Computed values

| Compound | Space group | System | measured | Theory | Calculated energy band gap [eV] |
|---|---|---|---|---|---|
| Hf3Ni | P63/mmc | at 5 GPa | - | DFT (PBEsol) | 0.00 |
| chalcopyrite ZnSnP2 | I-42d | +3% uniaxial strain along [001] | unstrained ZnSnP2 (I-42d): band gap = 1.69 eV (295 K, band-to-band photoluminescence) | PBE+D3(BJ) | 0.74 |
| orthorhombic Ga₂B₃P₅ | Imm2 | - | - | TPSS | 0.42 |
| trigonal W₂S₃Se | P3̄m1 | +2.4% isotropic strain within the (0001) plane | - | DFT-LDA | 0.58 |